* Mg3HgSeSTe2 (P3m1, No. 156): MACE-MPA-0 (machine-learned potential) modulus of rigidity (Hill average) 14.07 GPa, modulus of elasticity (Hill average) 37.67 GPa, C11 61.33 GPa, C12 33.47 GPa, C13 25.92 GPa, C33 57.81 GPa
* wurtzite AlN (P63mc): GGA-PBEsol modulus of rigidity (Hill average) 119.0 GPa, modulus of elasticity (Hill average) 298.2 GPa, energy difference ΔE with respect to the zincblende phase -22.26 meV/atom, Poisson's ratio (Voigt–Reuss–Hill average) 0.252, Vickers hardness predicted by an empirical model 17.98 GPa; vs lab value: shear modulus 130 GPa, Young's modulus 350 GPa (typical value), Poisson's ratio 0.24 (ceramic, substrate material), Knoop hardness 1230 kgf/mm² (hexagonal, load 1 kgf)
* MgCu3O4 (Pm): PET-OMat-S (machine-learned potential) modulus of rigidity (Hill average) 22.06 GPa, modulus of elasticity (Hill average) 61.15 GPa, Poisson's ratio (Voigt–Reuss–Hill average) 0.386, longitudinal wave velocity of the polycrystalline aggregate 4.898 km/s, transverse elastic wave velocity in the polycrystal 2.110 km/s, elastic Debye temperature θD 312.8 K
* Zr2Co2PSb (R3m, No. 160): PET-OMat-S (machine-learned potential) modulus of rigidity (Hill average) 80.79 GPa, modulus of elasticity (Hill average) 204.4 GPa, C11 249.4 GPa, C12 91.29 GPa, C13 94.40 GPa, C33 246.5 GPa
* wurtzite InSb: GGA-PBEsol modulus of rigidity (Hill average) 20.06 GPa, modulus of elasticity (Hill average) 52.05 GPa, energy difference ΔE with respect to the zincblende phase 9.72 meV/atom, Poisson's ratio (Voigt–Reuss–Hill average) 0.297, Vickers hardness predicted by an empirical model 3.029 GPa, longitudinal wave velocity of the polycrystalline aggregate 3.503 km/s; vs lab value: InSb (F-43m): shear modulus 22.1 GPa (isotropic average of measured elastic constants), microindentation hardness 225 kgf/mm², or 2.21 GPa, longitudinal speed of sound 3.59 km/s (293 K); InSb (sphalerite, F-43m): Poisson's ratio 0.27; InSb (zincblende, F-43m): Young's modulus 61.9 GPa (isotropic polycrystal average)
* rhombohedral BaTiO3 (R3m): GGA-PBE modulus of rigidity (Hill average) 41.06 GPa, modulus of elasticity (Hill average) 107.6 GPa, relative energy E_rel (reference: Pm-3m structure) -14.66 meV/atom, Poisson's ratio (Voigt–Reuss–Hill average) 0.310, longitudinal wave velocity of the polycrystalline aggregate 5.111 km/s; vs lab value: BaTiO3 (P4mm): Young's modulus 118 GPa (298 K, commercial ceramic), longitudinal speed of sound 5.64 km/s; BaTiO3 (tetragonal, P4mm): shear modulus 67 GPa (polycrystal, 293 K, isotropic average from single-crystal data), Poisson's ratio 0.332 (polycrystal, 293 K)
* NiPd (P4mm, No. 99): MACE-MPA-0 (machine-learned potential) modulus of rigidity (Hill average) 68.89 GPa, modulus of elasticity (Hill average) 182.9 GPa, largest normal-mode wavenumber at the simulation cell's Brillouin-zone center 239.8 cm^-1, relative energy taking the P4/mmm atomic ordering with 22% unlike-species pairs as zero -2.295 meV/atom, Poisson's ratio (Voigt–Reuss–Hill average) 0.328, longitudinal wave velocity of the polycrystalline aggregate 5.099 km/s
* ZrSiC2 (P3m1, No. 156): PET-OMAD-S (machine-learned potential) modulus of rigidity (Hill average) 52.73 GPa, modulus of elasticity (Hill average) 142.7 GPa, C11 279.8 GPa, C12 91.38 GPa, C13 96.92 GPa, C33 332.4 GPa
* In8N5As3 (Pm, No. 6): PET-OMat-S (machine-learned potential) modulus of rigidity (Hill average) 31.38 GPa, modulus of elasticity (Hill average) 83.27 GPa
* GeSnO3 (Pm-3m): GGA-PBE modulus of rigidity (Hill average) 71.78 GPa, modulus of elasticity (Hill average) 186.2 GPa, C11 282.6 GPa, C12 87.92 GPa, C44 58.44 GPa
* In2Ga3Sb5 (C2): GGA-PBE modulus of rigidity (Hill average) 24.29 GPa, modulus of elasticity (Hill average) 60.90 GPa, Poisson's ratio (Voigt–Reuss–Hill average) 0.254, Vickers hardness predicted by an empirical model 3.668 GPa, longitudinal wave velocity of the polycrystalline aggregate 3.705 km/s, transverse elastic wave velocity in the polycrystal 2.129 km/s
* BaSrP4O12 (P2/m, No. 10): MACE-MPA-0+D3(BJ) (machine-learned potential) modulus of rigidity (Hill average) 76.59 GPa, modulus of elasticity (Hill average) 194.5 GPa, Poisson's ratio (Voigt–Reuss–Hill average) 0.270, longitudinal wave velocity of the polycrystalline aggregate 7.419 km/s, transverse elastic wave velocity in the polycrystal 4.167 km/s, elastic Debye temperature θD 615.0 K
* GeS (R3m, No. 160): GGA-PBE modulus of rigidity (Hill average) 25.98 GPa, modulus of elasticity (Hill average) 63.09 GPa, C11 101.8 GPa, C12 28.90 GPa, C13 23.25 GPa
* PbCdTe2 (C2/m): GGA-PBE modulus of rigidity (Hill average) 22.70 GPa, modulus of elasticity (Hill average) 58.44 GPa
* Cs4SnO4 (C2/c, No. 15): MACE-MPA-0 (machine-learned potential) modulus of rigidity (Hill average) 7.83 GPa, modulus of elasticity (Hill average) 21.41 GPa, Poisson's ratio (Voigt–Reuss–Hill average) 0.366, longitudinal wave velocity of the polycrystalline aggregate 2.777 km/s, transverse elastic wave velocity in the polycrystal 1.276 km/s, elastic Debye temperature θD 142.0 K
* B3AlP2Sb2 (Amm2, No. 38): PET-MAD-S 1.6 (machine-learned potential) modulus of rigidity (Hill average) 73.45 GPa, modulus of elasticity (Hill average) 178.6 GPa, Poisson's ratio (Voigt–Reuss–Hill average) 0.215, Vickers hardness predicted by an empirical model 11.09 GPa, longitudinal wave velocity of the polycrystalline aggregate 6.683 km/s, transverse elastic wave velocity in the polycrystal 4.024 km/s